Calculated properties

BaHgGeTe4 in Ama2, (110) face by r²SCAN => surface energy 0.25 J/m²
C15 YCo2 by r²SCAN => magnetic moment 0.67 μB per atom; vs experiment: YCo2 (amorphous): saturation moment per atom 1.07 μB (approximate, moment per Co atom)
NaNiVO4 in R-3 by r²SCAN => volume 13.3 Å³ per atom
Rb2YF5 in Pnma by HSE06 => calculated band gap 8.89 eV
RuOs3Ge4 in R3, temperature: 300 by r²SCAN+rVV10 => lattice thermal conductivity in its best direction at 300 K by the Boltzmann equation in r2SCAN 8.77 W/(m K), mean lattice thermal conductivity with one isotope of each element at 300 K by the Boltzmann equation in r2SCAN 8.34 W/(m K), share of the heat-carrying phonons' scattering that is by four-phonon collisions at 300 K by the Boltzmann equation in r2SCAN 5.0 %, free path beyond which half of the heat is carried at 300 K by the Boltzmann equation in r2SCAN 49.9 nm, lattice thermal conductivity along a at 300 K by the Boltzmann equation in r2SCAN 7.91 W/(m K), lattice thermal conductivity along b at 300 K by the Boltzmann equation in r2SCAN 7.91 W/(m K)
CsBeBr3 in R3m by r²SCAN, static, by perturbation theory => static d for like polarisations in the best direction 1.19 pm/V, powder's static d 0.80 pm/V
SnGeS2 in Cmcm by strained cells' levels (r²SCAN, without spin-orbit coupling) => electrons' deformation potential 3.8 eV
Y2ZrN3 in P-3m1, (01-13) face by r²SCAN => surface energy 1.62 J/m²
NaBaTiTaO6 in R3m by DD-r²SCANH with spin-orbit coupling => calculated band gap 4.09 eV
Bi3Po4 in R-3m, start: r²SCAN by G₀W₀@r²SCAN => lifetime of electrons at 2 eV by G0W0 5.7 fs, inelastic mean free path of electrons at 2 eV by G0W0 4.8 nm, lifetime of holes at 2 eV by G0W0 11.7 fs, inelastic mean free path of holes at 2 eV by G0W0 10.9 nm, inelastic mean free path of electrons at 5 eV by G0W0 2.9 nm
Ag2ZnI4 (silver tetraiodozincate) in I-4 by r²SCAN+rVV10 => magnetic moment 0.00 μB per atom
Fe6Ga2GeAsTe6 in P3m1 by r²SCAN => formation energy -0.15 eV per atom
Y2Cu3Zn12Si2 in R-3m by r²SCAN => calculated band gap 0.00 eV
BeIn4Se7 in C2, (101) surface by r²SCAN => surface energy 0.38 J/m²
CsKMg2H2F4 in I4/mmm by r²SCAN+rVV10 => density 3.61 g/cm³, cohesive energy 3.82 eV/atom
Tc3H in R-3c by r²SCAN, with independent particles => film's extinction coefficient k at 248 nm 3.90, film's refractive index n at 248 nm 1.48
BeZn2SnP2Te2 in P-4m2 by HSE06 => calculated least direct gap 1.61 eV
Ba5C24F8 in P-3 by r²SCAN => calculated band gap 0.00 eV
MnCo2 in I4/mmm by phonons alone in PBEsol, with the spins held in order, at 300 K => phonon-limited resistivity at 300 K 16.48 μΩ cm, phonon-limited mean free path of electrons at 300 K 5.8 nm
PbS (lead sulfide) in Cmcm, temperature: 300, bands: hse06, doping: 19 by Boltzmann transport with scattering in proportion to the density of states (r²SCAN's bands fitted to HSE06's, with spin-orbit coupling) => Seebeck coefficient with 10¹⁹ electrons per cm³ at 300 K, with scattering in proportion to the density of states -121 μV/K, Seebeck coefficient with 10¹⁹ holes per cm³ at 300 K, with scattering in proportion to the density of states 150 μV/K
Ti2InP in P63/mmc, (10-12) surface by r²SCAN => work function 3.57 eV
BiSiS3 in R-3 by optB86b-vdW => density 4.56 g/cm³, energy above competing phases 30 meV/atom
ScSiTe3 in R-3, temperature: 600, bands: hse06, carriers: electrons, doping: 19 by r²SCAN's bands fitted to HSE06's (with spin-orbit coupling) => band gap of the bands used, in HSE06 with spin-orbit coupling 1.05 eV
WSe2 (tungsten diselenide) in P63mc by r²SCAN+rVV10 => volume 20.7 Å³ per atom; vs experiment: WSe2 (P63/mmc): volume 20.15 Å³/atom (diffraction)